## ScAlO3 (scandium orthoaluminate) (space group R3m, #160), uniaxially strained by +1% along [11-20]
rev-vdW-DF2 results
cell volume per atom: 10.6 Å³/atom
measured: unstrained ScAlO3 (Pnma): volume 9.30 Å³/atom (293 K, diffraction)

## KCl (muriate of potash)
WC results
cell volume per atom: 30.8 Å³/atom
measured: volume 30.94 Å³/atom (diffraction)

## Cs2PtC2 (space group P-3m1, #164), uniaxially strained by +1.5% along [0001]
SCAN results
cell volume per atom: 29.2 Å³/atom
measured: unstrained Cs2PtC2 (P-3m1): volume 28.71 Å³/atom (diffraction)

## Fe3Cu5 (space group Pmm2, #25)
MACE-MPA-0 (machine-learned potential) results
cell volume per atom: 12.0 Å³/atom

## Mg2AsTe2 (space group P6_3/mmc, #194), at 6 GPa
PET-MAD-S 1.6 (machine-learned potential) results
remark: doubtful: it relaxed to a cell whose proportions differ from the given one's by over 8%
cell volume per atom: 22.7 Å³/atom

## MnFePt2 (space group P4/mmm, #123)
GGA-PBEsol results
remark: not the ground state
cell volume per atom: 13.6 Å³/atom

## MgGeSn2N4 (space group I-4, #82)
DFT-LDA results
cell volume per atom: 14.0 Å³/atom

## Pb3CdSe4 (space group C2/m), -1.5% biaxial strain in the (100) plane
PET-MAD-S 1.6 (machine-learned potential) results
cell volume per atom: 27.5 Å³/atom

## Hf3WFe8 (space group P3m1, #156)
GGA-PBE results
cell volume per atom: 13.6 Å³/atom

## La2NiLiSb4 (space group P-4m2), +2% biaxial strain in the (100) plane
MACE-MPA-0 (machine-learned potential) results
cell volume per atom: 26.1 Å³/atom

## wurtzite indium(III) antimonide (space group P6_3mc, #186)
CHGNet 0.3.0 (machine-learned potential) results
cell volume per atom: 36.6 Å³/atom
measured: InSb (F-43m): volume 33.98 Å³/atom (diffraction)

## B1 strontium monoselenide
r2SCAN meta-GGA results
cell volume per atom: 30.9 Å³/atom
measured: volume 30.23 Å³/atom (diffraction)

## TiSn2N4 (space group I-42d)
GGA-PBE results
cell volume per atom: 14.8 Å³/atom

## HfZr3O8 (space group C222, #21), biaxial ε∥ = +2.25%, (001) plane
GGA-PBE results
cell volume per atom: 14.7 Å³/atom

## SnGe3Se4 (space group C2/m, #12), biaxial ε∥ = +0.5%, (001) plane
r2SCAN meta-GGA results
cell volume per atom: 23.7 Å³/atom

## CuPt-ordered InGaSb2, biaxial ε∥ = +1%, (11-20) plane
PET-OMat-S (machine-learned potential) results
cell volume per atom: 33.8 Å³/atom